Compound  Symmetry  Case  Method  Remark  Mean atomic volume [Å³/atom]  measured
C14H10N2  P21/c  -  r2SCAN+D3(BJ)-ATM  -  9.1  volume = 9.51 Å³/atom (296 K, diffraction)
PdPt3Si4  P-1  -1.5% uniaxial strain along [100]  SevenNet-0 (machine-learned potential)  -  15.3  -
CS14  R-3m  at 0.5 GPa  r2SCAN+D3(BJ)  -  24.4  CS14 (R-3m) at ambient pressure: volume = 25.30 Å³/atom (diffraction)
Hg3Zn5S5Se3  P3m1  -1% biaxial strain in the (0001) plane  GGA-PBEsol  -  22.3  -
Ba3SrNb2O9  P-3m1  +1.2% uniaxial strain along [11-20]  GGA-PBEsol  -  15.5  unstrained Ba3SrNb2O9 (P63/mmc): volume = 16.33 Å³/atom (diffraction)
BeMg3TeS3  Amm2  -  r²SCAN  -  22.7  -
Hf2ZrNi4P4  I-42m  -  r²SCAN  -  14.8  -
La2Mo2C3  C2/m  -  PET-OMat-S (machine-learned potential)  -  16.6  -
WC-type TaC  P-6m2  -  HSE  -  11.4  TaC (Fm-3m): volume = 11.04 Å³/atom (diffraction)
LaBi2O4Cl  P4/mmm  -  r²SCAN  -  17.9  -
Cr7Si  I4/mmm  -  r²SCAN  -  11.2  -
Co3PtCu  R3m  at 5 GPa  GGA-PBEsol  -  11.6  -
Pd7Si  Fm-3m  -  PET-OMat-S (machine-learned potential)  -  14.9  -
HgZnSSe  R3m  +1.5% biaxial strain in the (0001) plane  DFT-LDA  -  23.5  -
LaVS4  I41/a  -  SevenNet-0 (machine-learned potential)  -  23.8  -
Au4SnSb  P4mm  -  GGA-PBEsol  -  20.3  -
Sr5N2Se2  C2/m  at 8 GPa  GGA-PBEsol  -  22.4  -
LiCuAg2Cl4  Amm2  -  PET-OMat-S+D3(BJ) (machine-learned potential)  -  22.3  -
Nb5Se4  I4/m  +1.5% uniaxial strain along [100]  r²SCAN  -  19.0  -
Ta2CSeTe  P3m1  -  r2SCAN+D3(BJ)  -  18.3  -
KAuCdSe2  P2/c  -  GGA-PBEsol  -  27.8  -
HfTiVTa2C5  Pm  +0.8% biaxial strain in the (001) plane  r²SCAN  -  10.9  -
InGa2AlP2N2  P2  -2% uniaxial strain along [010]  GGA-PBEsol  -  16.2  -
PbOsF6  R-3  -  GGA-PBEsol  -  13.3  -
C2H6Se6  P21/c  at 6 GPa  MACE-MPA-0+D3(BJ) (machine-learned potential)  -  13.6  -
C7H5NO5  P-1  +0.8% biaxial strain in the (100) plane  HSE06+D3  -  9.9  unstrained C7H5NO5 (P-1): volume = 10.21 Å³/atom (298 K, diffraction)
C4H12I4N2  P-1  at 3 GPa  PBEsol+D3(BJ)  -  11.7  C4H12I4N2 (P-1) at ambient pressure: volume = 14.74 Å³/atom (295 K, diffraction)
As3NbO7  C2221  -  MACE-MPA-0 (machine-learned potential)  doubtful: it relaxed to a cell whose proportions differ from the given one's by over 8%  14.6  -
C10H8N6  P21  -  r2SCAN+D3(BJ)  -  10.2  volume = 10.59 Å³/atom (172 K, diffraction)
barium dititanate  Pnma  +1.5% biaxial strain in the (100) plane  MACE-MPA-0 (machine-learned potential)  -  14.4  unstrained BaTi2O5 (C2): volume = 12.70 Å³/atom (293 K, diffraction)
Ba3Te2O9  R-3m  -  r²SCAN  -  14.5  Ba3Te2O9 (P63/mmc): volume = 15.19 Å³/atom (diffraction)
Rb3NbO4  I-42m  +3% biaxial strain in the (100) plane  GGA-PBEsol  -  24.4  -